Simulation summary

Within DFT-LDA, the tetragonal Al<sub>3</sub>Zr(1 0 0) surface (10.0 Å film) is found to have an electronic DOS in a window of about ±0.2 eV centered on the Fermi energy of 0.418 states/eV per atom.
Within HSE06 hybrid DFT, a (11-20) thin film of CuGdO<sub>2</sub> (about 7 Å thick (on the ordered crystal's own axes)) is found to have an electron affinity (EA) of 1.40 eV.
The (11-20) surface of CoNi2Cu (R-3m) (3.7 Å film) was studied in HSE06 hybrid DFT (remark: doubtful: it includes the strain energy of another functional's geometry), where its E<sub>surf</sub> equals 1.51 J m-2.
Within HSE06 hybrid DFT, Cd substituting for Sn (5-fold site) in Ca2Pt4AuSn3 (C222) (1 in 9) is found to have an electronic DOS in a window of about ±0.4 eV centered on the Fermi energy of 0.328 states/eV per atom.
A gallium dopant on a tin site in SnAg<sub>2</sub>BeS<sub>4</sub> (I-42m) (1 in 4) was studied in r2SCAN+D3(BJ)+SOC (remark: doubtful: it includes the strain energy of another functional's geometry), where its substitution energy equals -0.42 eV.
Within MACE-MPA-0 (machine-learned potential), SnCdGe<sub>2</sub>O<sub>6</sub> (C2/c) is found to have a volume of 14.8 Å3/atom.
A neutral aluminum vacancy (next to 5 Al and 7 Ti) in Al<sub>5</sub>NbTi<sub>4</sub> (Cm) (30-atom cell) was studied in r2SCAN meta-GGA, where its average nearest-neighbor outward relaxation at the defect site equals -0.010 Å and its largest displacement magnitude among host-lattice atoms equals 0.115 Å.
An indium dopant on a palladium site in PdSe<sub>2</sub> (Pa-3) (1 in 8) was studied in SOGGA (remark: doubtful), where its substitution energy equals 0.59 eV.
Within optB88-vdW, Hf<sub>2</sub>Si (I4/mcm) is found to have an electronic DOS in a window of about ±0.4 eV centered on the Fermi energy of 0.489 states/eV per atom.
Ag<sub>2</sub>AuLa<sub>6</sub> (P-3m1) was studied in MS1 (remark: doubtful: it includes the strain energy of another functional's geometry), where its heat of formation equals -0.28 eV atom⁻¹.
Within rVV10, ScHI<sub>2</sub> (R3m) is found to have an elastic modulus C<sub>44</sub> of 7.54 GPa and a VRH Poisson's ratio of 0.283.
Within r2SCAN+D3(BJ), CaSe<sub>2</sub>O<sub>5</sub> (C2/c) is found to have a calculated smallest direct gap of 3.986 eV.
Rh<sub>3</sub>Pu (Pm-3m) was studied in DFT (PBEsol), where its unit-cell parameter a equals 3.935 Å. When it is measured, a = 4.042 Å (diffraction).
A niobium dopant on a titanium site in Ti<sub>3</sub>Si (Pm-3n) (1 in 24) was studied in HSE06 hybrid DFT (remark: doubtful: the cells may differ in a second way, such as a distortion that only some of them made, so their differences needn't come from the stated change), where its electronic DOS in a window of about ±0.4 eV centered on the Fermi energy equals 0.955 states/eV per atom.
the ZnNi<sub>2</sub>Co(1 1 0) surface (P4/mmm) (7.1 Å film) was studied in r2SCAN meta-GGA, where its mean distance to the closest neighbouring atom equals 2.428 Å, its film thickness measured between the outermost atomic centers equals 5.731 Å and its shortest interatomic distance equals 2.405 Å.
Within DFT-LDA, In<sub>5</sub>Se (Cm) is found to have an electronic DOS in a window of about ±0.2 eV centered on the Fermi energy of 0.379 states/eV per atom.
Within DFT (PBEsol), a neutral nickel vacancy in C15 Ni<sub>2</sub>Pr (24-atom cell) is found to have a total spin magnetic moment of the cell of 16.36 μB and a maximum local spin moment of 1.900 μB.
A zirconium dopant on a titanium site in Al<sub>4</sub>ZnNi<sub>2</sub>Ti (I4/mmm) (1 in 4) was studied in PET-MAD-S 1.6 (machine-learned potential), where its substitution energy equals -0.29 eV.
the PdRb<sub>2</sub>SSe(1 0 0) surface (Cmc2<sub>1</sub>) (7.4 Å film) was studied in MS-PBEl, where its electron affinity (EA) equals 1.68 eV.
Within PET-MAD-S 1.6 (machine-learned potential), LaInZnTe3 (#11) is found to have a heat of formation of -0.98 eV atom⁻¹.
PdRh<sub>2</sub>Ru (R-3m) was studied in optB86b-vdW (remark: doubtful: it includes the strain energy of another functional's geometry), where its heat of formation equals 0.02 eV atom⁻¹.
A sheet of ErSeI (Pmmn) (2 layers) was studied in rVV10 (remark: not the ground state; doubtful: the cells may be in different spin or electronic states, so their differences needn't come from the stated change), where its cleaving energy equals -0.12 J m-2.
Within rMS-RPBEl, the NiCaSi<sub>2</sub>(11-20) surface (P6<sub>3</sub>/mmc) (9.6 Å film) (remark: doubtful: it includes the strain energy of another functional's geometry) is found to have an E<sub>surf</sub> of 1.03 J m-2.
Within DFT (PBEsol), a (100) thin film of CaRbCsCl<sub>4</sub> (about 8 Å thick, with Sr for the outermost Ca) is found to have an electron affinity (EA) of 1.51 eV.
Within LDA+U, the ilmenite TiNiO<sub>3</sub>(11-20) surface (R-3) (5.0 Å film) (remark: not the ground state) is found to have a calculated band gap of 2.00 eV.
PtLi<sub>2</sub>Na<sub>2</sub>O<sub>4</sub> (Cm) was studied in DFT-LDA (remark: doubtful: it includes the strain energy of another functional's geometry), where its heat of formation equals -1.52 eV atom⁻¹.
A neutral Rh vacancy in LaRh2CoGa4 (R-3m) (32-atom cell, from the pure elements) was studied in HSE06 hybrid DFT (remark: doubtful: it includes the strain energy of another functional's geometry), where its energy of formation equals 2.15 eV.
Within revTPSS, a free-standing 2D crystal of PoHgSe<sub>2</sub> (C2/m) (2 layers) (remark: doubtful) is found to have an effective mass of electrons of 0.38 mₑ.
Within DFT (PBEsol), In<sub>2</sub>S<sub>2</sub>Se (C2/c) is found to have a lowest Γ-point phonon frequency excluding acoustic modes (imaginary reported as negative) of 55.52 cm^-1.
Within HSE06 hybrid DFT, the Sn<sub>2</sub>Pd<sub>4</sub>ScMg(11-20) surface (R-3m) (4.6 Å film) is found to have an electronic DOS in a window of about ±0.2 eV centered on the Fermi energy of 0.440 states/eV per atom.
A (100) film of Rh4NiZn (about 13 Å thick (on the ordered crystal's own axes), with Pt for the outermost Ni) was studied in HSE06 hybrid DFT, where its electronic DOS in a window of about ±0.2 eV centered on the Fermi energy equals 0.747 states/eV per atom.
Within OFR2, NiBaGe<sub>3</sub> (Fmm2) is found to have an electronic DOS in a window of about ±0.4 eV centered on the Fermi energy of 0.386 states/eV per atom.